First-principles data

Compound & Space group & Theory & Remark & Volume [Å^3/atom] & experimental value \\
\hline
tetragonal intermetallic W2IrPt & P4/mmm & vdW-DF-cx & - & 15.0 & - \\
trigonal silicon disulfide & P3_221 & DFT (r2SCAN) & - & 21.7 & SiS2 (I-42d): volume 21.34 Å³/atom (diffraction) \\
tetragonal intermetallic Ti4Ru & I4/m & optPBE-vdW & - & 16.1 & - \\
VAu3Cu2 & P4/mmm & DFT (PBEsol) & not the ground state; doubtful & 14.4 & - \\
rhombohedral lead sulfide Pb2S3 & R-3m & SCAN+rVV10 & - & 24.4 & - \\
Ge2Si3C3 & Pm & rVV10 & - & 13.7 & - \\
monoclinic In2AlGaP2Sb2 & Pm & DFT (LDA) & - & 26.2 & - \\
BaGa2O4 & P6322 & DFT (PBEsol) & - & 15.7 & - \\
orthorhombic Ca2MgZnGa4Al2 & C222 & r2SCAN+SOC & - & 20.0 & - \\
trigonal hafnium platinum sulfide HfPt3S8 & P-3m1 & r2SCAN+D3(BJ) & - & 19.5 & - \\
cubic intermetallic TiCu7 & Fm-3m & hybrid DFT (HSE06) & doubtful & 12.8 & - \\
tetragonal AgCuZnSiSe4 & I-4 & DFT (PBEsol) & - & 22.1 & - \\